red bronze KMo3O9 (space group C2/m) was studied in r2SCAN+U, where its local spin moment on Mo equals 0.18 Bohr magnetons. When AlBr3 (P21/c) is measured, the formation enthalpy is -1.366 eV/atom (monoclinic, 298 K). monoclinic aluminium bromide (space group P21/c) was studied in SCAN, where its formation energy from the elements equals -1.23 eV/atom. In experiments on FeGe2 (I4/mcm), the ordered moment is 1 μB (for Fe, 4.2 K, approximate). Within r2SCANh, tetragonal iron digermanide (space group I4/mcm) is found to have a local spin moment on Fe of 2.50 Bohr magnetons. Within LAK, orthorhombic YFO (remark: in its own antiferromagnetic order) is found to have a total magnetic moment per atom of 0.00 μB per atom. MgCu2-type Pt2Tm was studied in PET-OMat (a learned potential that was trained on PBE), at its own relaxed structure and not DFT's, where its formation energy from the elements equals -1.12 eV/atom. In experiments on BiSI (Pnma), the formation enthalpy is -121.2 kJ/mol (powder, 298 K, EMF with an ionic-liquid electrolyte). Within DFT (PBEsol), demicheleite-(I) (bismuth sulfide iodide) is found to have a formation energy from the elements of -0.42 eV/atom. Within rev-vdW-DF2, AlTa4C3 MAX phase (remark: the same as without the splitting, since it is a metal in rev-vdW-DF2) is found to have a maximum phonon frequency at Γ with the non-analytical term correction of 713 cm-1. triclinic Ba2B10O17 (space group P-1) was studied in r2SCANh, where its unit cell dimension a equals 6.719 Å, its lattice constant b equals 9.908 Å, its c-axis length equals 10.092 Å, its α equals 76.12 °, its interaxial angle β equals 82.75 ° and its unit cell angle ∠(a, b) equals 72.89 °.